Within Stillinger-Weber (force field), rhombohedral Cd₃Zn₄Te₇ in R3m (remark: without LO-TO splitting) is found to have a highest phonon wavenumber at q = 0 (without LO–TO splitting) of 269 cm-1. rhombohedral InGaSe₂ in R3m was studied in AM05, where its calculated energy gap equals 0.00 eV. Within r²SCAN, tetragonal MgRh₂NiC in P4/mmm (biaxial ε_∥ = -2.4%, (110) plane) is found to have a lattice parameter along the a axis of 4.040 Å, a lattice parameter c of 3.673 Å, a density of 8.341 g/cm3, an average nearest-neighbor distance of 2.089 Å, a shortest Mg nearest-neighbour distance of 2.730 Å and a longest center-to-vertex distance in the Mg coordination polyhedron of 2.921 Å. Within PET-OMat-S (machine-learned potential), orthorhombic BaSrAu₂P₂ in Imm2 is found to have a lowest zone-centre optic mode frequency (negative when imaginary) of 46.98 cm-1. WC-type ZrTe was studied in GGA-PBEsol, where its C33 equals 206.0 GPa, its C44 equals 114.5 GPa, its Poisson's ratio (Hill) equals 0.251, its longitudinal acoustic velocity (polycrystalline average) equals 4.930 km/s, its aggregate shear-wave velocity V_S equals 2.842 km/s and its Debye temperature Θ_D from the average sound velocity equals 328.8 K. Within r2SCAN+D3(BJ), Ba5Ca3Cd2 in P1 is found to have an average volume per atom of 45.3 Å³/atom. rhombohedral Al₅P₂Sb₃ in R3m was studied in GGA-PBEsol, where its average volume per atom equals 25.5 Å³/atom. Within GGA-PBEsol, rhombohedral SrCO₃ in R3m (uniaxially strained by +0.75% along [0001]) is found to have a strain energy of 0.041 meV per atom and a σ (uniaxial, tension positive) of 0.322 GPa. Within SevenNet-0 (machine-learned potential), KAgPbF6 in P312 is found to have a C44 of 10.14 GPa, a Poisson's ratio (Hill) of 0.361, a longitudinal acoustic velocity (polycrystalline average) of 2.836 km/s, an aggregate shear-wave velocity V_S of 1.321 km/s and a Debye temperature Θ_D from the average sound velocity of 164.5 K. Within r²SCAN, trigonal EuMn₂P₂ in P3̄m1 is found to have an average DOS within approximately ±0.2 eV of the Fermi level of 0.907 states/eV per atom, a spin polarisation near the Fermi level of 6.22 % and a highest spin magnetic moment among all atomic sites of 6.728 μ_B. Within HSE, tetragonal IrRhCu₂ in P4mm is found to have a calculated energy gap of 0.00 eV. tetragonal Cu₃AsTe₄ in I4̄2m (uniaxially strained by +1% along [100]) was studied in r²SCAN (remark: metallic, and in good metals electrons carry most of the heat; the lattice part leaves out scattering by electrons, so may be too high), where its lowest zone-centre optic mode frequency (negative when imaginary) equals 56.80 cm-1, its Tr(κ_L)/3 at room temperature equals 6.009 W/mK, its κ_L (⊥ c, 300 K) equals 6.386 W/mK, its c-axis phonon thermal conductivity κ_ph at room temperature equals 5.255 W/mK and its average κ_L at room temperature (isotopically pure) equals 6.104 W/mK. Experimentally, unstrained Cu3AsTe4 (phase not stated) has a thermal conductivity of 5.9 W/(m K) (300 K). monoclinic BaSb in C2/m was studied in PET-OMAD-S (machine-learned potential), where its average volume per atom equals 38.3 Å³/atom. Within r²SCAN, cubic BaF₂ in Fm3̄m is found to have a density of 4.918 g/cm3, an average nearest-neighbor distance of 2.679 Å, a lattice parameter along the a axis of 6.187 Å and a mean interatomic distance between barium and its 8 nearest neighbouring atoms of 2.679 Å. Experimentally, it has a density of 4.89 g/cm³ (printed as specific gravity) and a = 6.196 Å (fluorite, 298 K). monoclinic H₂CdO₂ in Cm (biaxial ε_∥ = +2%, (001) plane) was studied in HSE, where its calculated energy gap equals 3.42 eV. Measurements on H2CdO2 (P-3m1) find a band gap of 4.45 eV (nanostructure, 40 nm, optical absorption). Within SevenNet-l3i5 (machine-learned potential), Ni5SiAs in P4/mmm is found to have a lowest zone-centre optic mode frequency (negative when imaginary) of 121.6 cm-1. Within PET-OMat-S (machine-learned potential), orthorhombic Ca₂Pd₂CoNiP₄ in C222 is found to have an isotropic shear modulus μ (Hill approximation) of 54.39 GPa, a Hill-averaged Young's modulus of 140.4 GPa, a highest zone-center phonon frequency of the computed cell of 384.9 cm-1, an excess enthalpy over a mechanical mixture of I4̄m2 CaPdNiP₂ and I4̄m2 CaPdCoP₂ of -0.943 meV per atom, a Poisson's ratio (Hill) of 0.291 and a longitudinal acoustic velocity (polycrystalline average) of 5.704 km/s. trigonal InGaAl₄P₆ in P3m1 (biaxial ε_∥ = -1%, (0001) plane) was studied in GGA-PBEsol, where its strain energy equals 2.388 meV per atom and its mean biaxial stress (tension positive) equals -1.829 GPa. Within WC, tetragonal Hf₂AgCu in P4/mmm is found to have a calculated energy gap of 0.00 eV. trigonal SrGaSb in P3m1 was studied in PET-OMat-S+D3(BJ) (machine-learned potential), where its C44 equals 30.90 GPa, its Poisson's ratio (Hill) equals 0.308, its longitudinal acoustic velocity (polycrystalline average) equals 3.435 km/s, its aggregate shear-wave velocity V_S equals 1.808 km/s and its Debye temperature Θ_D from the average sound velocity equals 196.6 K. Within vdW-DF-cx, triclinic BaSr₂NiS₂O₂ in P1 is found to have a highest spin magnetic moment among all atomic sites of 1.212 μ_B. orthorhombic Ti₅Co in Cmmm was studied in HSE, where its average DOS within approximately ±0.2 eV of the Fermi level equals 0.766 states/eV per atom. Within GGA-PBEsol, monoclinic Pd₂CuZn in C2/m (remark: without LO-TO splitting) is found to have a highest phonon wavenumber at q = 0 (without LO–TO splitting) of 250 cm-1. Within r²SCAN, tetragonal LuNi₂B₂C in I4/mmm (under uniaxial strain of +1.5% in the [001] direction, other dimensions fixed) is found to have an electron-phonon resistivity at 300 K of 47.6 uOhm cm. When unstrained LuNi2B2C (I4/mmm) is measured, the resistivity is 36 μΩ cm (single crystal, 300 K, dc transport). CdHgZn2Te4 in I-4 was studied in r2SCAN+D3(BJ), where its average volume per atom equals 31.2 Å³/atom. orthorhombic InGaP₂ in Cmmm was studied in r²SCAN, where its static dielectric constant equals 11.3. Within r²SCAN, trigonal HfNbInC in P3̄m1 is found to have a lattice parameter along the a axis of 3.246 Å, a lattice parameter c of 14.61 Å, a density of 9.916 g/cm3 and an average nearest-neighbor distance of 2.432 Å. hexagonal HfZrNi₄Al₂ in P6̄m2 was studied in r2SCAN+rVV10, where its average DOS within approximately ±0.2 eV of the Fermi level equals 0.625 states/eV per atom. Within PET-MAD-S 1.6+D3(BJ) (machine-learned potential), trigonal MgCd₂F₆ in P3̄1m is found to have a formation energy per atom of -2.89 eV per atom. Within r²SCAN, wurtzite CdSe (biaxial ε_∥ = +1%, (101̄0) plane) is found to have a strain energy of 1.027 meV per atom and a mean biaxial stress (tension positive) of 0.694 GPa. rhombohedral Cd₂Zn₃SSe₄ in R3m was studied in PET-OMat-S (machine-learned potential), where its lowest zone-centre optic mode frequency (negative when imaginary) equals 29.20 cm-1, its Tr(κ_L)/3 at room temperature equals 6.050 W/mK, its κ_L (⊥ c, 300 K) equals 6.715 W/mK and its average κ_L at room temperature (isotopically pure) equals 6.240 W/mK. monoclinic TiSn₂Se₆ in C2/m (under uniaxial strain of -3.6% in the [010] direction, other dimensions fixed) was studied in r2SCAN+D3(BJ) (remark: without LO-TO splitting), where its highest phonon wavenumber at q = 0 (without LO–TO splitting) equals 280 cm-1.